Computed values

Compound	Symmetry	System	Theory	Electron affinity [eV]	experiment
zinc blende ZnSe	F-43m	(110) slab, film 15.9 angstroms in thickness	PBE+D3	4.10	electron affinity 4.12 eV ((110) face, photoemission ionisation energy minus band gap)
SnGeSe4	-	sheet	PBE+D3+SOC	5.39	-
SnZnSi2O6	C2/c	(001) surface, 5.1 Å film	PBE0@PBE	1.97	-
β-Ga2O3	C2/m	(100) surface, 11.9 Å film	PBE+D4	4.77	electron affinity 4 eV (single crystal, (100) face, photoemission spectroscopy)